zinc blende GaN, neutral N vacancy defect, 32 atoms/cell by PBE+D3(BJ) => calculated widest gap near the Fermi level 2.411 eV, calculated gap between filled and empty levels 0.000 eV [measured: undoped GaN (zinc blende, F-43m): band gap = 3.28 eV (direct)]
CsRbPb2Sn2O7 in P3 by HSE06@PBE => calculated widest gap near the Fermi level 4.000 eV, calculated gap between filled and empty levels 4.000 eV
Sb2Se2Te in R3m, Bi substituting for Te, 25% Bi by r2SCAN+rVV10 => calculated widest gap near the Fermi level 0.278 eV, calculated gap between filled and empty levels 0.000 eV
SiO2 in I4_1/amd by DFT-LDA => calculated widest gap near the Fermi level 5.526 eV, calculated gap between filled and empty levels 5.526 eV [measured: SiO2 (phase not stated): band gap = 9.0 eV (indirect)]
Rb2Li2SeS in P2_1/m by GGA-PBEsol => calculated widest gap near the Fermi level 2.568 eV, calculated gap between filled and empty levels 2.568 eV
rock-salt MgS in Fm-3m by r²SCAN => calculated widest gap near the Fermi level 3.463 eV, calculated gap between filled and empty levels 3.463 eV
NaBeSb in P6_3/mmc, Al dopant on a Be site, biaxial ε_∥ = -1.6% on (0001), doping level 1/8 by AM05 (remark: doubtful) => calculated widest gap near the Fermi level 0.399 eV
Al2PAs in R3m, neutral P vacancy defect, -1% biaxial strain in the (0001) plane (cubic {111}), 28-atom supercell by GGA-PBEsol => calculated widest gap near the Fermi level 0.839 eV, calculated gap between filled and empty levels 0.000 eV
GeSi5N8 in Pm by r2SCAN0 => calculated widest gap near the Fermi level 6.715 eV, calculated gap between filled and empty levels 6.715 eV
Zn3S2Se in P3m1, P dopant on a S site (site 2 of 2), 1 of 8 replaced by GGA-PBEsol => calculated widest gap near the Fermi level 1.516 eV, calculated gap between filled and empty levels 0.000 eV
beta-Ge3N4 by GGA-PBEsol => calculated widest gap near the Fermi level 2.118 eV, calculated gap between filled and empty levels 2.118 eV
Pb2AlNbO6 in Pm, neutral Pb vacancy defect, 30 atoms/cell by HSE06@PBE => calculated widest gap near the Fermi level 1.983 eV, calculated gap between filled and empty levels 1.204 eV
Hf3SnSe2S6, neutral S vacancy defect (next to 2 Hf and 1 Sn) in a sheet, 36 atoms/cell by RPBE => calculated widest gap near the Fermi level 0.620 eV, calculated gap between filled and empty levels 0.620 eV
Al3AsP2 in P3m1 by PBEsol+D3 => calculated widest gap near the Fermi level 1.258 eV, calculated gap between filled and empty levels 1.258 eV
CdZnO2 in P3m1, neutral Zn vacancy defect (site 1 of 2), 32 atoms/cell by HSE03 => calculated widest gap near the Fermi level 0.331 eV, calculated gap between filled and empty levels 0.316 eV, net spin moment of the cell 2 μB, largest spin moment on one atom 0.487 μB
InAlO3 in P1 by HSE06@PBE => calculated widest gap near the Fermi level 3.350 eV, calculated gap between filled and empty levels 3.350 eV
zircon-type CaCrO4 by GGA-PBE => calculated widest gap near the Fermi level 2.291 eV, calculated gap between filled and empty levels 2.291 eV
MoSeTe, 2D form by HSE06@PBE => calculated widest gap near the Fermi level 1.894 eV, calculated gap between filled and empty levels 1.894 eV
La2O3 in C2/m, under -4.5% of biaxial strain in the (11-20) plane by HSE => calculated widest gap near the Fermi level 5.092 eV, calculated gap between filled and empty levels 5.092 eV [measured: unstrained La2O3 (P-3m1): band gap = 6.0 eV (approximate)]
MgCdZnO3 in Imm2, neutral H interstitial defect, 30 atoms/cell by DFT-LDA => calculated widest gap near the Fermi level 0.862 eV, calculated gap between filled and empty levels 0.000 eV
3C-SiC, neutral C antisite on the Si site, 54 atoms/cell by HSE06@PBE => calculated widest gap near the Fermi level 2.248 eV, calculated gap between filled and empty levels 2.248 eV [measured: undoped SiC (3C, F-43m): band gap = 2.39 eV]
alpha-Si3N4, Bi dopant on a Si site (site 1 of 2), 1 of 12 replaced by r²SCAN => calculated widest gap near the Fermi level 2.093 eV, calculated gap between filled and empty levels 0.661 eV [measured: undoped Si3N4 (P31c): optical gap = 5.6 eV (powder, diffuse reflectance edge)]
Ga3AlAs4 in P3m1, neutral Ga vacancy defect (site 1 of 3), 32 atoms/cell by optB88-vdW => calculated widest gap near the Fermi level 0.298 eV, calculated gap between filled and empty levels 0.000 eV [measured: Ga0.75Al0.25As (alloy, F-43m): band gap = 1.81 eV (film, 300 K, direct, reflectivity)]
SnGe2Si3N8 in C2, neutral Si antisite on the Ge site, 28 atoms/cell by GGA-PBEsol => calculated widest gap near the Fermi level 2.357 eV, calculated gap between filled and empty levels 2.357 eV
CdZn2O3 in R3, N dopant on an O site (site 2 of 4), N doping level: 4.17% by HSE03 => calculated widest gap near the Fermi level 0.739 eV
Cd4ZnS3Se2 in Cm, Cl dopant on a S site (site 1 of 3), 1 of 9 replaced by HSE => calculated widest gap near the Fermi level 1.173 eV, calculated gap between filled and empty levels 0.000 eV
GaS in R-3m, neutral S interstitial, 28 atoms/cell by PBE0@PBE => calculated widest gap near the Fermi level 3.068 eV, calculated gap between filled and empty levels 3.068 eV [measured: GaS (3-layer polytype, R-3m): band gap = 2.55 eV (film, room-temperature photoluminescence)]
In3GaP4 in Amm2 by r²SCAN => calculated widest gap near the Fermi level 1.028 eV, calculated gap between filled and empty levels 1.028 eV [measured: In0.75Ga0.25P (P63mc): band gap = 1.6 eV (nanostructure, 10 K, photoluminescence assigned to band-to-band emission)]
Cd6SSe5 in Cm by LAK => calculated widest gap near the Fermi level 1.466 eV, calculated gap between filled and empty levels 1.466 eV
Cs2LiIrC6N6 in Fm-3m by r²SCAN => calculated widest gap near the Fermi level 5.852 eV, calculated gap between filled and empty levels 5.852 eV
KBBF (KBe2BO3F2), neutral B vacancy defect, 36 atoms/cell by GGA-PBE => calculated widest gap near the Fermi level 4.662 eV, calculated gap between filled and empty levels 0.000 eV [measured: undoped KBe2BO3F2 (R32): optical gap = 8.43 eV (UV absorption edge)]
SnSi4C5 in P3m1 by r2SCAN+rVV10 => calculated widest gap near the Fermi level 0.954 eV, calculated gap between filled and empty levels 0.954 eV